We ran r²SCAN+U on Cu3Co3O8 (P-4m2) and found that its V/N is 9.7 Å³ per atom.
When Ba2CuZrO5 (P4/mmm) is calculated with DFT-PBEsol, the V/N is 14.8 Å³ per atom.
When Au4Al (P4/mcc) (ISPIN = 1) is calculated with DFT-r2SCAN, the V/N is 17.9 Å³ per atom. Measurements on Au4Al (P213) find a volume of 16.59 Å³/atom (diffraction).
When Fe2GeO5 (I41/amd) is calculated with r²SCAN+U, the V/N is 12.1 Å³ per atom.